With LDA, we obtain for Ge2Bi2Se5 [Cm, no. 8] a V/N of 26.0 A^3/atom.
With GFN1-xTB (tight binding), we obtain for wurtzite InN [P63mc] a V/N of 17.4 A^3/atom. When it is measured, the volume is 15.39 Å³/atom (diffraction).